Computed values

Q: What does PET-OMat-S (machine-learned potential) give for ZrMo2CN2 in Imm2 (remark: without LO-TO splitting)?
A: The highest Γ-point phonon frequency is 671 1/cm.

Q: What does DFT-HSE06 give for SrS3 in Aea2 (on the lattice of BaS3) (remark: without LO-TO splitting)?
A: The highest Γ-point phonon frequency is 503 1/cm.

Task: estimate the DFT-r2SCAN result for LaTaO4 (lanthanum tantalate) in I41/a (biaxial ε_∥ = +1.2%, (001) plane) (remark: without LO-TO splitting).
Answer: highest Γ-point phonon frequency 820 1/cm
Experiment gives unstrained LaTaO4 (P21/c) a highest zone-centre phonon of 832 cm⁻¹ (polycrystal, 97.5% dense, infrared reflectivity fit).

Q: What does DFT-r2SCAN give for TiNi2In in Fm-3m (remark: without LO-TO splitting)?
A: The highest Γ-point phonon frequency is 226 1/cm.

Q: What does rev-vdW-DF2 give for GaAlO3 in R3m (pressure: 1.5 GPa) (remark: without LO-TO splitting)?
A: The highest Γ-point phonon frequency is 751 1/cm.

Q: What does r2SCAN+D3(BJ) give for VMoS4 in Pm (at the lattice parameters of ZrMoS4) (remark: without LO-TO splitting)?
A: The highest Γ-point phonon frequency is 385 1/cm.

Task: estimate the PET-OMAD-S (machine-learned potential) result for Sn2BO3Br in P321 (remark: without LO-TO splitting).
Answer: highest Γ-point phonon frequency 1183 1/cm

Task: estimate the DFT-r2SCAN result for YRhSi in P4/nmm (remark: without LO-TO splitting).
Answer: highest Γ-point phonon frequency 339 1/cm